Computed values

Experiment gives unstrained NiO (rocksalt (cubic), Fm-3m) a band gap of 4.3 eV. We ran rev-vdW-DF2 on NiO [P4/nmm] (on the lattice of SnO) and found that its theoretical E$_g$ is 0.00 eV.